{"formula": "mercury nickel fluoride HgNi2F6", "sg": "P-31m, No. 162", "xc": "HSE06 hybrid DFT", "calculated band-gap energy [eV]": 3.68}
{"formula": "barium yttrium iron oxide Ba2YFeO5", "sg": "P2_1/c, No. 14", "xc": "HSE06 hybrid DFT", "calculated band-gap energy [eV]": 4.39}
{"formula": "Li2WSiN4", "sg": "I-4, No. 82", "xc": "HSE06 hybrid DFT", "calculated band-gap energy [eV]": 3.77}
{"formula": "Fe(SeO3)2", "sg": "P2_1/c, No. 14", "xc": "HSE06 hybrid DFT", "calculated band-gap energy [eV]": 1.14}
{"formula": "CdZnSe2", "sg": "I-42d", "experiment": "CdZnSe2 (alloy, F-43m): band gap 2.1 eV (experimental value quoted from Adachi's 2009 compilation)", "xc": "GW (G₀W₀@r2SCAN)", "calculated band-gap energy [eV]": 2.12}
{"formula": "GaGeTe3", "sg": "Cmc21", "xc": "HSE06 hybrid DFT", "calculated band-gap energy [eV]": 0.00}
{"formula": "SiTe2", "sg": "P21/c", "xc": "r2SCAN+rVV10", "calculated band-gap energy [eV]": 1.03}
{"formula": "Cs2Ce(AsO4)2", "sg": "I4_1/amd, No. 141", "xc": "HSE06 hybrid DFT", "calculated band-gap energy [eV]": 3.05}
{"formula": "NbHBr6", "sg": "P-1, No. 2", "xc": "HSE06 hybrid DFT", "calculated band-gap energy [eV]": 2.19}
{"formula": "potassium sodium cadmium bromide K3Na3CdBr8", "sg": "R-3m, No. 166", "xc": "r2SCAN+rVV10", "calculated band-gap energy [eV]": 3.93}
{"formula": "chromium beryllium boride Cr2BeB2", "sg": "P4/mbm, No. 127", "xc": "r2SCAN meta-GGA", "calculated band-gap energy [eV]": 0.00}
{"formula": "barium gold scandium oxide Ba2AuScO6", "sg": "Fm-3m, No. 225", "xc": "HSE06 hybrid DFT", "calculated band-gap energy [eV]": 2.98}